First-principles data

According to revPBE, Cs2ZnGe3S8 (space group P21/c) (remark: it relaxed far from the starting structure) has a formation energy of -0.72 eV per atom. Experiment gives Ga2O3 (C2/m) a formation enthalpy of -1089 kJ/mol, or -2.258 eV/atom (298 K, Kubaschewski thermochemical tables). At the HSE06 level, beta-Ga2O3 (space group C2/m) shows a formation energy of -1.96 eV per atom.